First-principles data

| formula | symmetry | case | theory | remark | computed Eg [eV] | observed |
|---|---|---|---|---|---|---|
| orthorhombic ruthenium diboride | - | (100) face, 8.6 Å thick | optB88-vdW | - | 0.0 | bulk RuB2 (orthorhombic layered, puckered boron honeycomb, Pmmn): band gap = 0 eV (metallic, no gap) |
| SnMgO2 | P21/m | - | HSE06@PBE | - | 2.8 | - |
| germanium disulfide | P3221 | - | GGA-PBE | - | 1.8 | GeS2 (amorphous): optical gap = 3.07 eV (298 K, Tauc gap) |
| SnSi5 | Imm2 | - | HSE06@PBE | - | 0.9 | - |
| SnPb5O6 | Pm | two-dimensional (2D) nanosheet, layer count 2 | LDA | - | 1.4 | - |
| β-lithium sulfate | P21/c | (100) face, 8.1 Å thick | LDA | - | 5.9 | - |
| ZrVWC2 | R3m | (11-20) surface, 7.7 Å film | GGA-PBEsol | - | 0.0 | - |
| Al4GaP3As2 | Imm2 | (100) face, 5.9 Å thick | revPBE | - | 0.4 | - |
| WTiTe8 | P422 | (110) face, 9.1 Å thick | HSEsol | doubtful: the step to a band edge, which was taken from another method's bands, may not hold here | 0.2 | - |
| gamma-copper(I) bromide | - | - | HSE | - | 2.2 | band gap = 3.07 eV (zinc blende, 0 K, direct) |
| AgPt | P-6m2 | - | revPBE | - | 0.0 | - |
| AlGa2In2As5 | R3m | (11-20) face, 4.1 Å thick | LDA | - | 1.6 | - |
| ZnLi2SiGeO6 | P2 | - | PBE+D3 | - | 3.4 | - |
| Ga3AlIn2Sb6 | Cm | - | rev-vdW-DF2 | - | 0.0 | - |
| CdHg3I5Br3 | Pmm2 | - | LDA | - | 1.1 | - |
| AuPt3 | Pm-3m | - | GGA-PBEsol | - | 0.0 | - |